Computed values

According to r2SCAN meta-GGA, Ag substituting for Ta in Ta2AlC MAX phase (P63/mmc) (1 in 16) has a lattice parameter a of 3.078 Å, a c lattice constant of 14.03 Å, a mean distance between the dopant and its 3 nearest neighbours of 2.555 Å and a ΔV_atom/V_atom of 0.727 %.

According to r2SCAN meta-GGA, InGa7P6Sb2 (Pm) has a lattice parameter a of 8.031 Å, a cell parameter along the b axis of 4.013 Å and a c lattice constant of 12.02 Å.

At the DFT (PBEsol) level, chalcopyrite ZnSnAs2 shows a lattice parameter a of 5.846 Å, a c lattice constant of 11.75 Å, a mass density of 5.525 g/cm³, an average nearest-neighbor distance ⟨dNN⟩ of 2.495 Å and an average nearest-neighbor distance around Sn (CN = 4) of 2.625 Å. Experiment gives it a = 5.852 Å and a density of 5.53 g/cm³ (298 K, pycnometry).

According to r2SCAN+D3(BJ), Ta3S2 (I4/mmm) has a lattice parameter a of 3.305 Å and a c lattice constant of 15.52 Å.

According to r2SCAN meta-GGA, P substituting for Ge (site 1 of 5) in Sn3Si3CGe5 (Cm) (1 in 15) has a lattice parameter a of 13.16 Å, a cell parameter along the b axis of 4.006 Å, a c lattice constant of 11.27 Å, a mean distance between the dopant and its 4 nearest neighbours of 2.498 Å and a ΔV_atom/V_atom of -0.450 %.

At the r2SCAN meta-GGA level, Zn replacing Ga (ZnGa) (site 5 of 5) in InGa5As4Sb2 (#156) (1 out of 15) shows a lattice parameter a of 4.156 Å, a c lattice constant of 20.54 Å, a mean distance between the dopant and its 4 nearest neighbours of 2.537 Å and a ΔV_atom/V_atom of -0.529 %.

At the r2SCAN meta-GGA level, YPt5Al2 (#139) shows a lattice parameter a of 4.092 Å, a c lattice constant of 15.09 Å, a mass density of 14.70 g/cm³, an average nearest-neighbor distance ⟨dNN⟩ of 2.654 Å and a smallest interatomic separation of 2.574 Å. Experiment gives YPt5Al2 (I4/mmm) a = 4.075, c = 14.948 Å (polycrystal, Guinier powder X-ray diffraction).

According to r2SCAN meta-GGA, Cd replacing Hg (CdHg) in RhHg2 (#123) (1 out of 16) has a lattice parameter a of 4.580 Å, a c lattice constant of 3.032 Å, a mean distance between the dopant and its 10 nearest neighbours of 2.985 Å and a ΔV_atom/V_atom of -0.159 %.